Computed values

inverse Heusler Fe$_2$CoGa / r²SCAN / formation energy from the elements: -0.12 eV atom⁻¹
YAlO$_3$ perovskite / B3LYP / atomic volume: 10.4 Å³ per atom; vs observed: YAlO3 (P63/mmc): volume = 12.34 Å³/atom (diffraction)
tetragonal rutile SnO$_2$ / LAK (remark: without LO-TO splitting) / top zone-centre optical mode: 752 cm^-1; vs observed: highest zone-centre phonon = 779.2 cm⁻¹ (rutile, powder, Raman)
wakefieldite-(Nd) (NdVO$_4$) / r²SCAN / atomic volume: 14.5 Å³ per atom; vs observed: volume = 14.39 Å³/atom (diffraction)
Heusler Mn$_2$VAl / r²SCAN / total magnetic moment per atom: 1.05 μB per atom; vs observed: saturation moment per atom = 0.455 μB (L2_1)
tetragonal spinel Mn$_3$O$_4$ / optB88-vdW (remark: without LO-TO splitting) / top zone-centre optical mode: 591 cm^-1; vs observed: highest zone-centre phonon = 660 cm⁻¹ (tetragonal spinel, single crystal, 300 K, Raman scattering)
PbO in P4/nmm / r2SCAN+rVV10 / static ε$_r$: 15.8; vs observed: static permittivity = 25.9 (tetragonal, 298 K)
BaGd$_2$ZnO$_5$ in Pnma / revPBE / calculated direct band gap: 2.76 eV
orthorhombic NdFeO$_3$ / revTPSS (remark: 4f moments left out) / spin magnetic moment μ$_S$ on the iron atom: 3.63 μB; vs observed: ordered moment = 4.57 μB (orthorhombic perovskite, powder, for Fe, neutron diffraction)
Ni$_3$Sn$_4$ in C2/m / r2SCAN+rVV10 / bulk elastic modulus: 118 GPa
hcp Dy in P63/mmc / BLYP (remark: 4f moments left out) / spin magnetic moment μ$_S$ on the dysprosium atom: 0.00 μB; vs observed: ordered moment = 10 μB (hcp, for Dy, approximate)
zinc blende InSb, on the r2SCAN+rVV10 structure / DD-RSH-CAM (remark: without spin–orbit coupling, which may invert its bands) / calculated bandgap: 0.40 eV; vs observed: band gap = 0.17 eV (sphalerite, 300 K, direct)